Calculated properties

[HSE06] CaI2 in P-3m1: calculated least direct gap = 5.21 eV, calculated band gap with spin-orbit coupling = 4.24 eV, calculated least direct gap with spin-orbit coupling = 4.90 eV [lab value: band gap = 6.0 eV]
[HSE06] LiSr₃MoO₆ in C2/c, #15: calculated least direct gap = 1.54 eV
[HSE06] In₂SnTe₄ in P-42m, #111: calculated least direct gap = 1.22 eV, calculated band gap with spin-orbit coupling = 0.16 eV, calculated least direct gap with spin-orbit coupling = 1.19 eV
[HSE06] Mg(ClO₃)₂·2H₂O in P2₁/c, #14: calculated least direct gap = 7.40 eV, calculated band gap with spin-orbit coupling = 7.26 eV
[HSE06] TbEr₂YN₄ in P2/m, #10 (remark: 4f levels left out): calculated least direct gap = 0.94 eV
[HSE06] K₃ThCl₇ in Cm, #8: calculated least direct gap = 6.04 eV, calculated band gap with spin-orbit coupling = 6.00 eV, calculated least direct gap with spin-orbit coupling = 6.04 eV
[HSE06] K₃GaSb₂ in Ibam, #72: calculated least direct gap = 1.34 eV, calculated band gap with spin-orbit coupling = 1.14 eV, calculated least direct gap with spin-orbit coupling = 1.20 eV
[r²SCAN+rVV10] CsMgRuCl₆ in P312, #149: calculated least direct gap = 0.69 eV
[r²SCAN+rVV10] C₁₄H₈Se₂ in P2₁/c, #14: calculated least direct gap = 2.54 eV
[HSE06] OsClF₃ in P-1, #2: calculated least direct gap = 2.33 eV
[HSE06] NaAuThSe₃ in Cmcm, #63: calculated least direct gap = 2.11 eV, calculated band gap with spin-orbit coupling = 2.04 eV, calculated least direct gap with spin-orbit coupling = 2.04 eV
[HSE06] Li₂MnBr₅ in Cm, #8: calculated least direct gap = 1.68 eV
[HSE06] BaBiO₂Cl in Cmcm, #63: calculated least direct gap = 4.36 eV, calculated band gap with spin-orbit coupling = 4.04 eV, calculated least direct gap with spin-orbit coupling = 4.07 eV [lab value: band gap = 3.71 eV (powder, UV-vis diffuse reflectance)]
[HSE06] melilite-type Na₂LiBe₂F₇: calculated least direct gap = 9.74 eV, calculated band gap with spin-orbit coupling = 9.43 eV
[r²SCAN+rVV10] NOBr (nitrosyl bromide) in P2₁/c, #14: calculated least direct gap = 1.66 eV
[HSE06] Tl₂Bi₂SnO₆ in P-3, #147: calculated least direct gap = 3.15 eV, calculated band gap with spin-orbit coupling = 2.15 eV, calculated least direct gap with spin-orbit coupling = 3.05 eV
[HSE06] CsRbGeO₃ in C2/m, #12: calculated least direct gap = 5.11 eV, calculated band gap with spin-orbit coupling = 5.09 eV
[HSE06] ordered Sr₀.₇₅Ca₀.₂₅Te in Cmmm, #65: calculated least direct gap = 2.39 eV, calculated band gap with spin-orbit coupling = 2.09 eV, calculated least direct gap with spin-orbit coupling = 2.09 eV
[r²SCAN+rVV10] FeSc₄Br₅ in P4₂/nnm, #134: calculated least direct gap = 0.61 eV
[HSE06] Zr₂CoIrAs₂ in Pm, #6: calculated least direct gap = 1.73 eV, calculated band gap with spin-orbit coupling = 1.43 eV, calculated least direct gap with spin-orbit coupling = 1.63 eV
[r²SCAN+rVV10] Cs₂AgPuBr₆ in Fm-3m, #225: calculated least direct gap = 1.06 eV, calculated band gap with spin-orbit coupling = 0.93 eV
[HSE06] K₂CeHgS₄ in P2/m, #10: calculated least direct gap = 1.62 eV, calculated band gap with spin-orbit coupling = 1.24 eV, calculated least direct gap with spin-orbit coupling = 1.47 eV
[r²SCAN+rVV10] K3SbI6 in P21/c: calculated least direct gap = 2.85 eV, calculated band gap with spin-orbit coupling = 2.46 eV
[HSE06] Ag₃SbBr₂F₆ in C2/m, #12: calculated least direct gap = 2.77 eV, calculated band gap with spin-orbit coupling = 2.74 eV, calculated least direct gap with spin-orbit coupling = 2.76 eV